Computed values

We ran HSE06 on ordered Ta₀.₅Nb₀.₅VO₅ in P2₁/c and found that its computed energy band gap is 3.62 eV.

We ran HSE06 on ZnCuAgCl₄ in Cmcm and found that its computed energy band gap is 2.96 eV.

When CaDy2ThS6 in P21/m is calculated with HSE06 (remark: 4f levels left out), the computed energy band gap is 1.57 eV.

We ran HSE06 on WAg₂Te₄ in I4̄2m and found that its computed energy band gap is 0.98 eV.

We ran r²SCAN+rVV10 on clausthalite (PbSe) and found that its computed energy band gap is 0.57 eV. As measured, it has a band gap of 0.27 eV (approximate).

When kyanite (Al₂SiO₅) is calculated with DD-r²SCANH, the computed energy band gap is 9.91 eV. When it is measured, the band gap is 9.4 eV (kyanite, 300 K, normal-incidence specular reflectance).

We ran HSE06 on K₈O₁₀P₂ in C2/m and found that its computed energy band gap is 4.31 eV.

We ran r2SCAN on AlNaK₂O₃ in C2/m and found that its computed energy band gap is 3.79 eV.

We ran PBE on NbPSe in Immm and found that its computed energy band gap is 0.00 eV.

We ran PBE on IrBaLi in P6₃/mmc and found that its computed energy band gap is 0.00 eV.

When Sr₃BN₃ in P6₃/m is calculated with HSE06, the computed energy band gap is 1.52 eV.

When Ba₂OI₂ in Ibam is calculated with HSE06, the computed energy band gap is 4.02 eV.

When PtLi₂O₃ in C2/m is calculated with HSE06, the computed energy band gap is 3.74 eV. Experiment gives it a band gap of 2.3 eV (UV-visible reflectance).

We ran HSE06 on ScGa3P4 in I-42m and found that its computed energy band gap is 2.12 eV.

When Nb₂CaCN₂ in P3̄m1 is calculated with PBE, the computed energy band gap is 0.00 eV.

We ran HSE06 on Pr₆O₆S₅ in Amm2 (remark: 4f levels left out) and found that its computed energy band gap is 2.74 eV.

When BiLiO₂ in Ibam is calculated with DD-r²SCANH with spin-orbit coupling, the computed energy band gap is 3.69 eV.

We ran an optimally tuned hybrid with spin-orbit coupling on CaPtF6 in R-3 and found that its computed energy band gap is 7.64 eV.

We ran HSE06 on ordered Ga₁.₅Al₀.₅O₃ in R3 and found that its computed energy band gap is 5.22 eV. Experiment gives Ga1.5Al0.5O3 (alloy, monoclinic beta, C2/m) a band gap of 5.15 eV (film, XPS energy loss onset).

We ran r²SCAN+rVV10 on Hf₂N₂Te in P3̄m1 and found that its computed energy band gap is 0.00 eV.

We ran HSE06 on Ca3Sb2 in Pnma and found that its computed energy band gap is 1.34 eV.

We ran HSE06 on Sr13Ti12GeO39 in R-3 and found that its computed energy band gap is 3.44 eV.

We ran HSE06 on TaO₅As in P4/n and found that its computed energy band gap is 5.38 eV.

When TaSe₂I₂ in P1̄ is calculated with HSE06+D3, the computed energy band gap is 1.56 eV.

We ran PBE on BeNi₃ in Pm3̄m and found that its computed energy band gap is 0.00 eV.

We ran r2SCAN on Ba5Al4SnO13 in P63/mmc and found that its computed energy band gap is 2.55 eV.

We ran HSE06+D3 on vacancy-ordered double perovskite PdK₂Cl₆ and found that its computed energy band gap is 2.26 eV.

When AlCsTe₂ in C2/c is calculated with HSE06, the computed energy band gap is 2.78 eV.

We ran HSE06 on NbIO₆ in P312 and found that its computed energy band gap is 3.03 eV.

When Al₂Pt₂CaLi in P3̄m1 is calculated with r²SCAN+rVV10, the computed energy band gap is 0.00 eV.

We ran DD-r²SCANH with spin-orbit coupling on VRbO₃ in Pbcm and found that its computed energy band gap is 6.43 eV. When it is measured, the band gap is 3.1 eV (powder, 295 K, diffuse reflectance).

We ran DD-r²SCANH with spin-orbit coupling on Ba2BiSbO6 in R-3 and found that its computed energy band gap is 3.27 eV.